Benchmark for C12H10CoKN10 (C2/c)

Volume
- calculated, r2SCAN+rVV10: 11.66 Å³/atom
- expt.: 12.08 Å³/atom (93 K, diffraction)